DFT-PBE gives Pb2F2ClBr (P4mm) a harmonic mean of the directional hole effective masses of 1.365 mₑ, an arithmetic mean of the Voigt and Reuss shear moduli of 14.08 GPa, a Hill Young's modulus EH of 37.01 GPa, a c11 of 70.65 GPa and a c12 of 33.74 GPa. DFT-PBEsol predicts that Al₄NPAs₂ (Cm) has a lowest optical-branch frequency at the BZ center (negative for an imaginary mode) of 72.21 cm^-1. DFT-PBE gives a 2D form of YCI (+2% uniaxial strain along a shortest lattice vector) an average DOS within approximately ±0.2 eV of the Fermi level of 0.293 states/eV per atom, an E_strained − E_unstrained of 2.609 meV/atom and a 2D uniaxial stress σ (positive in tension) of 1.810 N/m. DFT-PBE predicts that GaAl2As3 (P-3m1) has a ΔHf of -0.15 eV per atom. HSE06@PBE gives Pb₂CaMoO₆ (Fm3̄m) a calculated smallest valence-to-conduction band gap at the same k-point of 3.494 eV. In the lab, unstrained AlP (F-43m) shows a zone-centre TO phonon of 54.3 meV. PET-OMat-S (machine-learned potential) predicts that B3 aluminum monophosphide (-3% uniaxial strain along [110]) (remark: without LO-TO splitting) has a highest optical phonon frequency at Γ of 437 cm^-1. DFT-PBEsol gives VAsBr (Cmmm) (at 2 GPa) a maximum first-shell bond length around bromine of 2.569 angstrom and a change in cell volume of -2.767 %. PBE+D3(BJ) gives trigonal elemental selenium (P3₂21) (-1% biaxial strain in the (0001) plane) an E_strained − E_unstrained of 0.579 meV/atom and a mean in-plane stress σ∥ (positive = tensile) of -0.331 GPa. DFT-PBEsol predicts that Li₂MnNb₃O₈ (R3m) has a largest local spin magnetic moment μ_spin of 3.926 μB. As measured, unstrained ReO3 (Pm-3m) has a volume of 13.02 Å³/atom (diffraction). DFT-PBEsol predicts that cubic rhenium(VI) oxide (+0.5% biaxial strain in the (110) plane) has a V/N of 13.4 Å³/atom. DFT-PBE predicts that LiGdOS (P4/nmm) (+1% biaxial strain in the (001) plane) has a magnetic moment of 1.75 Bohr magnetons per atom. revPBE predicts that Y₂AlBN₄ (Cm) (remark: doubtful: it includes the strain energy of another functional's geometry) has a ΔHf of -1.09 eV per atom.